Calculated properties

PBE+D3(BJ) run on S2 Zr1 (P-3m1) (remark: without LO-TO splitting) finished: ω_max(Γ) = 324 cm^-1 [measured: highest zone-centre phonon 335 cm⁻¹ (Raman at room temperature)]
PBE+D3(BJ) run on Ge1 O4 Si1 (C2), -1.5% uniaxial strain along [001] finished: volume = 15.2 Å³/atom
DFT-r2SCAN run on As3 Cu8 Sb1 (Amm2), -0.5% biaxial strain in the (010) plane finished: DOS near EF (about ±0.4 eV) = 0.300 states/eV per atom, strain energy = 0.474 meV/atom, mean biaxial stress (tension positive) = -1.033 GPa
DFT (LDA) run on O6 Sn5 Zn1 (Pmm2), +2% uniaxial strain along [010] finished: computed direct gap Eg,dir = 1.410 eV
DFT-r2SCAN run on Al2 La1 O6 Sc1 (Imm2), +1% uniaxial strain along [001] finished: distance from Al to its farthest first-shell neighbor = 1.962 angstrom, ⟨ε⊥⟩ = -0.256 %
DFT-PBE run on B20 CoSi (P213) finished: volume = 10.9 Å³/atom
PBE+D3(BJ) run on NiPS3 (C2/m), +4.5% shear strain between [100] and [010] finished: magnetic moment = 0.00 Bohr magnetons per atom
DFT-PBEsol run on Ge2 Se1 Te1 (P4/mmm), at 1.5 GPa finished: lowest optical-branch frequency at the BZ center (negative for an imaginary mode) = -92.41 cm^-1
Vashishta (force field) run on 21R-SiC (R3m), -1.6% biaxial strain in the (0001) plane finished: strain energy = 7.838 meV/atom, mean biaxial stress (tension positive) = -7.831 GPa
SevenNet-0+D3(BJ) (machine-learned potential) run on Ba3 O9 Sn1 Ti2 (Cmm2) finished: K0 = 130 GPa
MACE-MPA-0 (machine-learned potential) run on Al3 Ga1 N6 Sc2 (Cm) finished: volume = 12.1 Å³/atom
DFT-r2SCAN run on Ca1 O6 Sr1 Zr2 (Imm2) finished: heat of formation = -3.62 eV per atom
DFT-r2SCAN run on Ag1 Al1 (P-6m2) (remark: without LO-TO splitting) finished: ω_max(Γ) = 260 cm^-1
revTPSS run on L12 Pt3Ga, +1.5% uniaxial strain along [001] (remark: doubtful) finished: strain energy = 2.055 meV/atom
GW (G₀W₀@PBE) run on Al2 O3 (R-3) finished: computed E_gap = 8.49 eV [measured: Al2 O3 (phase not stated): band gap 8.9 eV]
HSE06@PBE run on As2 B3 Sb1 (P3m1), -1.6% uniaxial strain along [0001] finished: computed direct gap Eg,dir = 2.193 eV